Computed values

r2SCAN+D4 run on Tl4CdI6 (space group P4/mnc) finished: volume = 39.2 Å³/atom [lab value: volume = 37.12 Å³/atom (diffraction)]
PBE run on CoPS₃ (cobalt phosphorus trisulfide) (space group C2/m, #12) (remark: in its own antiferromagnetic order) finished: total magnetic moment per atom = 0.00 Bohr magnetons per atom
r2SCANh run on Mg₂Pb (magnesium plumbide) (space group Fm3̄m, #225) finished: calculated band gap = 0.57 eV
DD-r2SCANH with spin-orbit coupling run on chalcopyrite lithium gallium telluride, based on the r²SCAN-rVV10 crystal structure finished: calculated minimum direct band gap = 2.75 eV [lab value: band gap = 2.41 eV (chalcopyrite, single crystal, 298 K)]
HSEsol run on CeNiC2 (space group Amm2) finished: formation energy = -0.37 eV per atom
r2SCAN+D4 run on Ba3MgTa2O9 (space group P-3m1) finished: ε(0) = 27.3 [lab value: static permittivity = 25 (ceramic, at 10.5 GHz)]
PBE run on clinopyroxene CrGe₂LiO₆ (space group P2₁/c, #14) finished: length of lattice vector a = 9.673 Å, lattice parameter b = 8.808 Å, lattice parameter c = 5.402 Å, beta = 102.95 degrees [lab value: a = 9.792, b = 8.715, c = 5.335 Å (monoclinic pyroxene, low-temperature, 2 K, neutron powder diffraction, on the paper's own axes)]
BLYP run on Na₂Ti₃O₇ (sodium trititanate) (space group P2₁/m, #11) (remark: the highest polar mode's) finished: ω_TO(Γ) = 857 1/cm
optB86b-vdW run on AgAuTe₄ (space group P2/c, #13) (remark: the same as without the splitting, since it is a metal in optB86b-vdW) finished: frequency of the highest optical mode at Γ with LO–TO splitting = 163 1/cm
r2SCAN+U+rVV10 run on cubic cesium sodium iron chloride (remark: in its own antiferromagnetic order) finished: total magnetic moment per atom = 0.00 Bohr magnetons per atom
r2SCAN0 run on FeGeH₆O₆ (space group P1, #1) (remark: in the model cell's axes, which needn't be the real crystal's) finished: elastic modulus C11 = 170 GPa, elastic modulus C12 = 37.9 GPa, elastic modulus C13 = 41.5 GPa, elastic modulus C33 = 187 GPa, elastic modulus C44 = 41.2 GPa, elastic modulus C66 = 44.5 GPa
r2SCAN run on ZnMoO₄ (zinc molybdate) (space group P1̄, #2), geometry optimized at the r²SCAN-D4 level finished: ε_inf = 3.57
r2SCAN+U run on NiWO₄ (nickel tungstate) (space group P2/c, #13) (remark: in its own antiferromagnetic order) finished: total magnetic moment per atom = 0.00 Bohr magnetons per atom
BEEF-vdW run on C15 GdPt₂ finished: formation energy = -1.07 eV per atom [lab value: formation enthalpy = -299.9 kJ/mol, or -1.036 eV/atom (powder, direct synthesis calorimetry)]
LDA run on NbFeSb (space group F-43m) finished: shear modulus (isotropic average) = 90.4 GPa, isotropic modulus of elasticity E = 235 GPa, orientation-averaged Poisson's ratio = 0.298, elastic modulus C11 = 358 GPa, elastic modulus C12 = 112 GPa, elastic modulus C13 = 112 GPa
r2SCAN-L run on rutile nickel(II) fluoride (space group P4₂/mnm, #136) finished: calculated minimum direct band gap = 2.48 eV [lab value: band gap = 9.0 eV]
LAK run on orthorhombic strontium plumbate (space group Pnma, #62) finished: volume = 15.2 Å³/atom [lab value: volume = 14.54 Å³/atom (diffraction)]
BEEF-vdW run on C14 Laves phase Fe₂Ta finished: Ta spin magnetic moment m_s = 0.13 Bohr magnetons, Fe spin magnetic moment m_s = 1.84 Bohr magnetons
MS2 run on PrLuSe3 (space group Cmcm) finished: length of lattice vector a = 4.013 Å, lattice parameter b = 13.014 Å, lattice parameter c = 9.916 Å [lab value: a = 4.005, b = 12.996, c = 9.865 Å (single crystal, 193 K, single-crystal X-ray diffraction, on the paper's own axes)]
optB86b-vdW run on cubic Laves phase GdIr₂ finished: length of lattice vector a = 7.562 Å [lab value: a = 7.55 Å (diffraction)]
rev-vdW-DF2 run on IrS₂ (iridium disulfide) (space group Pnma, #62) finished: length of lattice vector a = 19.933 Å, lattice parameter b = 3.593 Å, lattice parameter c = 5.656 Å [lab value: a = 19.791, b = 3.567, c = 5.624 Å (diffraction, on the paper's own axes)]
LDA run on LaRu4P12 (space group Im-3) finished: length of lattice vector a = 7.990 Å [lab value: a = 8.061 Å (filled skutterudite, 300 K, synchrotron diffraction)]
r2SCAN run on wurtzite cadmium selenide (remark: of the electrons alone, at long wavelengths) finished: index of refraction = 2.53, birefringence magnitude = 0.0158 [lab value: refractive index = 2.56 (low-intensity index), size of the birefringence = 0.019 (single crystal, positive uniaxial)]
vdW-DF3-opt2 run on ilmenite sodium bismuthate (space group R3̄, #148) finished: volume = 14.5 Å³/atom [lab value: volume = 14.30 Å³/atom (diffraction)]
HSEsol run on wurtzite zinc sulphide (space group P6₃mc, #186) finished: shear modulus (isotropic average) = 35.1 GPa, isotropic modulus of elasticity E = 92.1 GPa, orientation-averaged Poisson's ratio = 0.311, elastic modulus C11 = 130 GPa, elastic modulus C12 = 61.8 GPa, elastic modulus C13 = 48.5 GPa [lab value: shear modulus = 33.3 GPa (single crystal), Young's modulus = 87.3 GPa (single crystal), Poisson's ratio = 0.31 (single crystal), C11 = 122 GPa (single crystal, ultrasonic), C12 = 60 GPa (wurtzite (2H), single crystal, 298 K), C13 = 45 GPa (wurtzite (2H), single crystal, 298 K)]
r2SCAN+D3 run on chalcopyrite CuSe₂Tl finished: formation energy = -0.28 eV per atom [lab value: formation enthalpy = -98 kJ/mol (at 298 K, by electromotive force measurements)]
B3LYP run on rock-salt ytterbium monosulfide (remark: without LO-TO splitting) finished: highest Γ-point phonon frequency = 170 1/cm [lab value: zone-centre TO phonon = 203 cm⁻¹ (77 K, IR)]
PET-OMATPES (a learned potential that was trained on r2SCAN), at its own relaxed structure and not DFT's run on Cu₂InMn (space group Fm3̄m, #225) finished: volume = 14.7 Å³/atom [lab value: volume = 15.02 Å³/atom (diffraction)]
PBEsol run on β-ruthenium tetraphosphide finished: formation energy = -0.53 eV per atom
G0W0@PBE run on M'-yttrium tantalate (space group P2/c, #13), geometry optimized with r2SCAN finished: calculated minimum direct band gap = 6.50 eV [lab value: YTaO4 (C2/c): optical gap = 5.0 eV (single crystal, absorption edge from Tauc plots of polarized transmittance)]
G0W0@r2SCAN run on Na2CdGe2S6 (space group Cc), on the r2SCAN structure finished: calculated minimum direct band gap = 4.09 eV
PBE0 run on marcasite-type chromium diantimonide finished: volume = 23.5 Å³/atom [lab value: volume = 22.59 Å³/atom (diffraction)]